Compound	Space group	Case	Method	Remark	Result	experiment
V2MnO4	Fd-3m	-	vdW-DF2	-	spin moment of Mn 3.79 μB; spin moment of V 1.43 μB	ordered moment 4.2 μB (for Mn, roughly, at 5 K, by neutron diffraction, on a powder), ordered moment 1.3 μB (for V, roughly, at 5 K, by neutron diffraction, on a powder)
MgS	F-43m	-	revPBE+D3	-	volume 22.0 Å³ per atom	MgS (Fm-3m): volume 17.61 Å³/atom (diffraction)
KB3O5	P21/c	-	HSE06+D3	-	formation energy -2.54 eV per atom	K2B6O10 (phase not stated): formation enthalpy -1107.4 kcal/mol, or -2.6679 eV/atom (polycrystal, 298 K, solution calorimetry)
Al3U	Pm-3m	-	rev-vdW-DF2	-	volume 19.4 Å³ per atom	volume 19.23 Å³/atom (diffraction)
cubic BAs	F-43m	-	HSE06+D3	-	TO phonon at Γ 739 cm⁻¹	zone-centre TO phonon 704 cm⁻¹ (zincblende, 11B-dominated mode in natural-isotope BAs, no LO-TO splitting observed, Raman spectroscopy)
orthorhombic MoO3	-	geometry: r2SCAN-rVV10	TASK	-	calculated least direct gap 3.50 eV	MoO3 (orthorhombic alpha-MoO3, Pnma): smallest direct gap 3.2 eV (nanostructure, diffuse reflectance spectroscopy)
MnP-type CrAs	-	-	rVV10	-	bulk modulus 82 GPa	-
U3Si	I4/mcm	-	DFT-r2SCAN	-	spin moment of U 0.60 μB	-
tremolite (Ca2Mg5Si8O24H2)	-	-	DFT-r2SCAN	-	cohesive energy 5.99 eV per atom	-
SnGeS3	P21/c	-	PBE0	-	volume 28.2 Å³ per atom	volume 24.47 Å³/atom (diffraction)
MoNa3O4Cl	P4/nmm	-	revPBE+D3	D3 may have made this false	formation energy -2.03 eV per atom	-
chalcopyrite SnCdP2	-	-	DFT-r2SCAN	-	volume 25.5 Å³ per atom	-
Mn2ZnO4	I41/amd	-	PBE0	without LO-TO splitting	highest zone-center phonon 696 cm⁻¹	highest zone-centre phonon 679 cm⁻¹ (tetragonal spinel, ceramic, 300 K, micro-Raman scattering)
SnP2S6	R3	geometry: r2SCAN-rVV10	PBEsol-1/2	-	calculated least direct gap 1.97 eV	-
rock-salt TiC	Fm-3m	-	revPBE	-	elastic constant C33 490 GPa; elastic constant C44 167 GPa; elastic constant C66 167 GPa	C44 178 GPa (single crystal, 298 K)
PbF2	Fm-3m	-	RPBE	-	calculated least direct gap 4.67 eV	band gap 5.84 eV (298 K, reflectance)